Calculated properties

* NaCl-type YAs: DFT (PBE) calculated density 5.502 g/cm^3, average nearest-neighbor distance 2.913 angstrom, lattice constant a 5.826 angstrom, Y-site bond length averaged over the 6 nearest neighbours 2.913 angstrom [measured: density = 5.59 g/cm³ (cubic), a = 5.796 Å (NaCl structure)]
* rutile SnO2 (space group P42/mnm): DFT (PBE) calculated density 6.626 g/cm^3, average nearest-neighbor distance 2.090 angstrom, lattice constant a 4.829 angstrom, lattice parameter c 3.239 angstrom, Sn-site bond length averaged over the 6 nearest neighbours 2.091 angstrom [measured: density = 6.95 g/cm³ (cassiterite, single crystal), a = 4.738, c = 3.188 Å (rutile, 299 K, X-ray diffraction)]
* CCTO (CaCu3Ti4O12), ε_biax = +1.5% in the (001) plane: DFT (PBE) calculated density 4.813 g/cm^3, average nearest-neighbor distance 2.017 angstrom, minimum distance from Ca to its nearest neighbors 2.612 angstrom, longest Ca–neighbour distance in the first coordination sphere 2.657 angstrom, perpendicular strain ε⊥ along the (001) normal -0.924 %
* half-Heusler ScAuSn (space group F-43m): DFT (PBE) calculated density 8.671 g/cm^3, average nearest-neighbor distance 2.820 angstrom, lattice constant a 6.513 angstrom, Sc-site bond length averaged over the 4 nearest neighbours 2.820 angstrom [measured: a = 6.419 Å (X-ray diffraction)]
* ε-FeSi-type NiSi: DFT (PBEsol) calculated density 6.459 g/cm^3, average nearest-neighbor distance 2.342 angstrom, lattice constant a 4.469 angstrom, Ni-site bond length averaged over the 13 nearest neighbours 2.560 angstrom [measured: NiSi (orthorhombic, Pnma): density = 5.92 g/cm³ (theoretical density)]
* CuAl (space group R-3m): DFT (PBEsol) calculated density 5.611 g/cm^3, average nearest-neighbor distance 2.585 angstrom, lattice constant a 2.755 angstrom, lattice parameter c 12.23 angstrom, Al-site bond length averaged over the 6 nearest neighbours 2.585 angstrom [measured: CuAl (body-centered orthorhombic): density = 5.13 g/cm³]
* cubic BaTiO3 (space group Pm-3m), ε_biax = +1.6% in the (001) plane: r2SCAN meta-GGA calculated density 5.953 g/cm^3, average nearest-neighbor distance 2.168 angstrom, minimum distance from Ba to its nearest neighbors 2.832 angstrom, longest Ba–neighbour distance in the first coordination sphere 2.869 angstrom, perpendicular strain ε⊥ along the (001) normal -1.098 % [measured: unstrained BaTiO3 (cubic, Pm-3m): density = 6.02 g/cm³]
* BaSrPbSnO6 (space group I-4): DFT (PBE) calculated density 7.144 g/cm^3, average nearest-neighbor distance 2.224 angstrom, lattice constant a 5.907 angstrom, lattice parameter c 8.618 angstrom, Pb-site bond length averaged over the 6 nearest neighbours 2.201 angstrom